Computed values

compound; space group; system; functional; calculated band gap [eV]; observed
Rh₈Ge; No. 139; biaxial ε_∥ = -1.5%, (110) plane; HISS; 0.00; -
Föppl-structure LiO; -; -; DD-r2SCANH; 6.61; optical gap 3.0 eV (powder, 295 K, UV/Vis diffuse reflectance)